Calculated properties

## Ga3AlN4 [Pm, no. 6], -2% (001) biaxial strain
GLLB-SC results
calculated smallest direct gap: 4.096 eV
measured: Ga3AlN4 (alloy, P63mc): band gap = 3.95 eV (film, 106 nm, 300 K, spectroscopic ellipsometry)

## La2Sn2O7 [Fd-3m], -4.5% biaxial strain in the (001) plane
DFT-LDA results
calculated smallest direct gap: 2.915 eV
measured: unstrained La2Sn2O7 (pyrochlore, Fd-3m): band gap = 4.5 eV

## CdMgSSe [P3m1, no. 156], +1.5% [1-100] uniaxial strain, lateral dimensions fixed
HSE06 hybrid DFT results
calculated smallest direct gap: 2.115 eV

## Mg3ZnO4 [Pm-3m, no. 221], under 20 GPa
PBE+D4 results
calculated smallest direct gap: 4.122 eV